Simulation summary

rock-salt BaTe [Fm-3m, #225] by PBE+D4 => mean atomic volume 42.7 Å³ per atom; vs experiment: volume = 42.62 Å³/atom (diffraction)
rhombohedral ordered Cd<sub>0.4</sub>Zn<sub>0.6</sub>S<sub>0.8</sub>Se<sub>0.2</sub> [R3m, #160], under 0.5 GPa pressure by PBEsol => mean atomic volume 21.9 Å³ per atom
tetragonal Ba<sub>2</sub>AlNbO<sub>6</sub> [P4/mmm, #123] by MACE-MPA-0 (machine-learned potential) (remark: without LO-TO splitting) => highest-frequency Γ mode without LO–TO splitting 631 cm^-1
VReIrPt [Pmm2], -4.5% biaxial strain in the (001) plane by PBE => lattice parameter a 2.602 Å, lattice constant b 4.199 Å, unit-cell parameter c 4.981 Å, D<sub>calc</sub> 19.05 g/cm^3, mean nearest-neighbour (NN) spacing 2.602 Å, shortest Pt nearest-neighbour distance 2.602 Å
AlBN<sub>2</sub>, nanosheet by PBE0@PBE => electron affinity (EA) 1.34 eV
cubic NbAs [Fm-3m, #225] by r2SCAN => electronic DOS in a window of about ±0.2 eV centered on the Fermi energy 0.877 states/eV per atom
B2 AuZn [Pm-3m, #221] by r2SCAN => mean atomic volume 15.6 Å³ per atom; vs experiment: volume = 15.48 Å³/atom (diffraction)
monoclinic ordered Cd<sub>0.5</sub>Zn<sub>0.5</sub>S [Pm, #6], +1.5% equibiaxial strain in (001) by HSE06@PBE => calculated direct gap E<sub>g</sub>,dir 2.392 eV
Ti5Co11 [P4mm], -0.8% biaxial strain in the (100) plane by PBEsol => net magnetization 0.40 μ_B/atom
ScAlP2 [P3m1] by HSE06 => calculated band-gap energy 2.53 eV
BP, nanosheet by PBEsol => calculated direct gap E<sub>g</sub>,dir 0.858 eV
Mg6Ni16Ge7 [Fm-3m] by PBE => net magnetization 0.00 μ_B/atom
NbWMo2Se8 [P3m1], at 6 GPa by r²SCAN+rVV10 (remark: doubtful) => electronic DOS in a window of about ±0.4 eV centered on the Fermi energy 0.201 states/eV per atom
MnTe [P63/mmc] by HSE06 => maximum local spin moment 4.315 Bohr magnetons; vs experiment: ordered moment = 5 μB (NiAs type, for Mn)
rhombohedral GeTe by HSE03 => calculated band-gap energy 0.57 eV; vs experiment: band gap = 0.6 eV (distorted rock salt)
tetragonal YCoGa<sub>5</sub> [P4/mmm, #123], under 6 GPa pressure by BLYP => electronic DOS in a window of about ±0.2 eV centered on the Fermi energy 0.277 states/eV per atom
tetragonal Sr<sub>2</sub>PbSnO<sub>6</sub> [P4/mmm, #123] by PBE (remark: doubtful) => electronic DOS in a window of about ±0.2 eV centered on the Fermi energy 0.046 states/eV per atom
orthorhombic LaCoO<sub>3</sub> [Imma, #74] by PBEsol => mean atomic volume 11.0 Å³ per atom; vs experiment: LaCoO3 (Pm-3m): volume = 11.15 Å³/atom (diffraction)
Ga3AlP4 [P-4m2], on the lattice of Ga3AlAs4 by GW (G0W0 from PBE) => calculated band-gap energy 1.52 eV
orthorhombic ordered CdS<sub>0.6</sub>Se<sub>0.2</sub>Te<sub>0.2</sub> [Imm2, #44] by Stillinger-Weber (force field) => softest optical mode frequency at q = 0 (negative if unstable) 54.11 cm^-1
full-Heusler MnCo<sub>2</sub>Si by WC => electronic DOS in a window of about ±0.2 eV centered on the Fermi energy 0.302 states/eV per atom, mean Fermi speed 5.158 10⁵ m/s, spin polarization ratio near the Fermi energy 98.43 %, maximum local spin moment 2.858 Bohr magnetons; vs experiment: ordered moment = 3.6 μB (L21, for Mn)
CaCl2-type CaBr2 [Pnnm] by r2SCAN => calculated direct gap E<sub>g</sub>,dir 5.171 eV
In2NAs [P-4m2] by PET-OMat-S (machine-learned potential) => mean atomic volume 22.1 Å³ per atom
Cs2AgCrCl6 [P-3m1] by r2SCAN (remark: doubtful) => m<sub>e</sub>* 2.52 mₑ
monoclinic Ru<sub>2</sub>NbVN<sub>4</sub> [Cm, #8], ε<sub>biax</sub> = +2.4% in the (001) plane, all other strains zero by PBE => mean nearest-neighbour (NN) spacing 2.070 Å, shortest Ru nearest-neighbour distance 2.036 Å, longest center-to-vertex distance in the Ru coordination polyhedron 2.411 Å
delta-Pd2Al3 [P-3m1] by PET-OMAD-S (machine-learned potential) => mean atomic volume 15.8 Å³ per atom
tetragonal PbSb [P4/mmm, #123] by PBEsol => mean atomic volume 30.5 Å³ per atom
monoclinic ordered Hf<sub>0.5</sub>Ti<sub>0.5</sub>I<sub>4</sub> [P2, #3], +0.5% [100] uniaxial strain by PBE+D3(BJ) (remark: doubtful) => m<sub>e</sub>* 2.16 mₑ
Hf3Zr2N5 [C2/m], -1% uniaxial strain along [100] by PBE => mean atomic volume 11.8 Å³ per atom
orthorhombic ordered In<sub>1.5</sub>Al<sub>0.5</sub>BSb<sub>3</sub> [C222, #21] by PBE+D3 (remark: doubtful: it includes the strain energy of another functional's geometry) => ΔE<sub>f</sub> 0.20 eV/atom
FePd3Co3Al [P-4m2] by EAM (force field) => softest optical mode frequency at q = 0 (negative if unstable) 108.3 cm^-1
trigonal InGa<sub>2</sub>Al<sub>3</sub>N<sub>6</sub> [P3m1, #156], -1.6% equibiaxial strain in (11-20) by PBEsol => calculated direct gap E<sub>g</sub>,dir 1.087 eV